Calculated properties

| compound | space group | case | theory | remark | result | lab value |
|---|---|---|---|---|---|---|
| Se3SnZn | No. 148 | - | HSE | doubtful: it relaxed to a cell whose proportions differ from the given one's by over 8% | computed E_gap 1.26 eV | - |
| Pd6CoIn2 | C2/m | - | PET-OMat-S (machine-learned potential) | without LO-TO splitting | highest Γ-point phonon frequency 186 cm⁻¹ | - |
| C5FeO5 | C2/c | at 1.5 GPa | HSE06+D3 | - | V/N 14.2 A^3/atom | C5FeO5 (C2/c) at ambient pressure: volume 16.01 Å³/atom (diffraction) |
| TaV3Cu2 | P-1 | - | GGA-PBEsol | - | V/N 13.3 A^3/atom | - |
| HgPb3Se5Sn | No. 160 | - | r²SCAN | - | effective mass of electrons 0.22 m₀ | - |
| Co2NiAgAl4 | Pmm2 | - | GGA-PBEsol | - | aggregate shear-wave velocity V_S 3.331 km s⁻¹; θ_D from the mean sound velocity 477.6 K | - |
| Fe7Ni5 | No. 25 | - | GGA-PBEsol | - | magnetization M 1.70 μB/atom | - |
| Au2In2Sn3 | No. 139 | +1.5% uniaxial strain along [010] | GGA-PBEsol | - | lattice parameter c 29.27 Å; mass per unit volume 10.10 g/cm^3; mean distance to the closest neighbouring atom 3.060 Å; minimum distance from In to its nearest neighbors 2.952 Å; longest In–neighbour distance in the first coordination sphere 3.717 Å | - |
| TiAgAl | P63/mmc | - | r²SCAN | - | DOS within ~0.2 eV of E_F 0.905 states/eV per atom; isotropic shear modulus μ (Hill approximation) 59.55 GPa; E_VRH 153.5 GPa; C11 226.6 GPa; C12 87.97 GPa; C13 75.08 GPa | - |
| BiInSe2 | No. 160 | +0.5% uniaxial strain along [1-100] | r²SCAN+rVV10 | - | lattice parameter c 23.38 Å; mass per unit volume 6.832 g/cm^3; mean distance to the closest neighbouring atom 2.960 Å; minimum distance from Se to its nearest neighbors 2.893 Å; longest Se–neighbour distance in the first coordination sphere 3.030 Å; mean strain normal to the load axis -0.163 % | - |
| C4Hf5P | No. 71 | - | r²SCAN+D3(BJ)-ATM | - | DOS within ~0.2 eV of E_F 0.145 states/eV per atom | - |
| Se4V2Zn | No. 12 | - | r²SCAN | - | mean distance between the zinc site and the 6 closest atoms 2.630 Å | - |